crystal	space group	case	experimental value	functional	V/N [Å³ per atom]
GeSi₂O₆	C2	+1% uniaxial strain along [010]	-	rigid-ion Morse (force field)	14
AlB₃N₂As₂	P3m1	-	-	r2SCAN+rVV10	13
Sn₂LaKO₆	P4/mmm	-	-	DFT-PBEsol	14
Pb₄CuSe₄S₄	R3m	-	-	PET-OMAD-S (machine-learned potential)	26
KRbAs₂F₁₂	P1̄	-1.6% biaxial strain in the (001) plane	-	MACE-MPA-0 (machine-learned potential)	16
HSe	P41212	-	-	SevenNet-l3i5+D3(BJ) (machine-learned potential)	16
Ti₄WC₅	R3̄m	+1.2% uniaxial strain along [0001]	-	PET-OMat-S (machine-learned potential)	10
ZnGePSb	Pmm2	-	-	PET-MAD-S 1.6 (machine-learned potential)	24
Ti₆CN₅	C2/m	-	-	MACE-MPA-0 (machine-learned potential)	10
SbBPAs	R3m	-	-	DFT-PBEsol	20
Ti2AlGaO6	R3	+3% biaxial strain in the (0001) plane	-	PET-OMat-S (machine-learned potential)	11
MoWN	I4₁md	+2% uniaxial strain along [110]	-	DFT-PBE	12
AlGaO₃	R3c	-3% uniaxial strain along [0001]	-	DFT-PBE	9
MoW₂Si₆	C222	-1% biaxial strain in the (001) plane	-	PET-OMAD-S+D3(BJ) (machine-learned potential)	13
L12 AgAu₃	Pm3̄m	-	-	DFT-PBEsol	17
ZnCdSe₂	R3m	-	-	Stillinger-Weber (force field)	25
ScSb₃Se₂Te₄	Pm	-	-	PBE+D3(BJ)	29
Ni₄CoGd	Cmmm	+1.5% uniaxial strain along [100]	-	DFT-PBEsol	13
Pb₂CdMgO₄	I4mm	-	-	r2SCAN+rVV10	18
β-PbLi	-	-	volume = 21.84 Å³/atom (diffraction)	DFT-r2SCAN	22
Mn₂NAs	P6̄m2	-	-	DFT (LDA)	10
SiSn	Fm3̄m	-	-	DFT-PBE	23
Co₃CaSi₆	Cmcm	-	-	DFT-PBE	15
Mo₃TiCN₃	P3m1	-0.75% biaxial strain in the (11-20) plane	-	DFT-r2SCAN	10